DFT results

Compound, Space group, Case, Theory, Remark, Result, experimental value
carbon, C2/m, -, GGA-PBEsol, -, electron effective mass 0.45 m0, "C (diamond, Fd-3m): electron mass 0.386 m_e (single crystal, conductivity, time-resolved cyclotron resonance)"
La3Y2LuO9, P3m1, -1.5% biaxial strain in the (10-10) plane, GGA-PBEsol, -, strain energy 2.239 meV atom⁻¹; mean in-plane stress σ_∥ (positive = tensile) -1.553 GPa, -
C38H52N2S2, P-1, -, rVV10, doubtful: the cell isn't fully relaxed, V/N 8.5 Å3/atom, "volume 8.95 Å³/atom (100 K, diffraction)"
PrAgAl3, I4mm, -, r²SCAN, -, net magnetization 0.45 μB per atom, -
SnGeSi4, Cm, -, PET-OMAD-S (machine-learned potential), -, G_VRH 37.84 GPa; isotropic Young's modulus in the Voigt–Reuss–Hill (VRH) scheme 96.69 GPa; polycrystalline Poisson's ratio ν (Hill average) 0.278; calculated Vickers hardness (empirical relation) 5.713 GPa; polycrystalline longitudinal sound velocity 5.733 km/s; polycrystalline transverse sound velocity 3.180 km/s, -
Ag3NbSeTe3, Ima2, -, MACE-MPA-0 (machine-learned potential), -, V/N 33.1 Å3/atom, -
LaRuSi2, Cmcm, -, GGA-PBEsol, -, density of states within about 0.2 eV of the Fermi energy 0.474 states/eV per atom; G_VRH 72.19 GPa; isotropic Young's modulus in the Voigt–Reuss–Hill (VRH) scheme 181.3 GPa; polycrystalline Poisson's ratio ν (Hill average) 0.256; polycrystalline longitudinal sound velocity 5.778 km/s; polycrystalline transverse sound velocity 3.312 km/s, -
Hg6ZnCd5Se4Te8, Fmm2, +3.6% shear strain between [100] and [010], PET-OMAD-S+D3(BJ) (machine-learned potential), -, strain energy 0.856 meV atom⁻¹; shear component of the stress tensor 0.251 GPa, -
UNi4Al, F-43m, +3% biaxial strain in the (001) plane, LDA+SOC, -, V/N 13.0 Å3/atom, -
UFe2Ge2, I4/mmm, -, r2SCAN+SOC, doubtful, density of states within about 0.4 eV of the Fermi energy 0.883 states/eV per atom; maximum atom-resolved spin moment 2.275 μB; maximum absolute local orbital moment 1.129 μB, -
EuMg5Ga2, Immm, -, PBEsol+SOC, -, net magnetization 0.86 μB per atom, -
Ru2NiAgAl2, P4mm, at 5 GPa, PET-MAD-S 1.6 (machine-learned potential), -, V/N 13.2 Å3/atom, -
Au2Pb3, P6_3/mmc, +0.5% biaxial strain in the (0001) plane, LAK, -, density of states within about 0.2 eV of the Fermi energy 0.477 states/eV per atom, -
TiMo2TaSe8, P-6m2, on the lattice of TiMo2TaS8, r2SCAN+rVV10, -, mean nearest-neighbor separation 2.512 Å; Se-site bond length averaged over the 3 nearest neighbours 2.512 Å, -
SnSeS, P4/mbm, -, HISS+SOC, -, V/N 24.0 Å3/atom, -
CoNi2Ge, P4/mmm, -, LDA, -, magnetocrystalline anisotropy energy per unit volume (positive values favor an easy axis) 0.423 MJ/m³; μ_orb of the most magnetic element 0.026 μB; polycrystalline Poisson's ratio ν (Hill average) 0.300; polycrystalline longitudinal sound velocity 6.337 km/s; polycrystalline transverse sound velocity 3.389 km/s; Debye temperature from elastic constants 513.8 K, -
delafossite AgInO2, R-3m, -, GGA-PBEsol, -, E_f -1.11 eV/atom, -
SrFeN2, Cmce, +1.5% biaxial strain in the (100) plane, r²SCAN, -, V/N 14.2 Å3/atom, -
YRu4Si6, I-42m, "-4.5% uniaxial strain along [110], other dimensions held", PBEsol+DMFT, -, computed band gap 0.00 eV, -
NbTa3C2, C2/m, -, PET-MAD-S 1.6 (machine-learned potential), -, E_f -0.70 eV/atom, -
LiSmAg2P2, P-3m1, -, GGA-PBEsol, -, V/N 17.4 Å3/atom, -
MnCo5Tl6, Cmmm, -1% biaxial strain in the (001) plane, GGA-PBEsol, -, V/N 16.1 Å3/atom, -
HfZr3Mo2Si4, Amm2, -1% biaxial strain in the (001) plane, GGA-PBEsol, -, V/N 16.4 Å3/atom, -
hexagonal yttria, P-3m1, -, PBEsol0, -, computed E_g^dir 6.690 eV, Y2O3 (Ia-3): band gap 5.6 eV (approximate)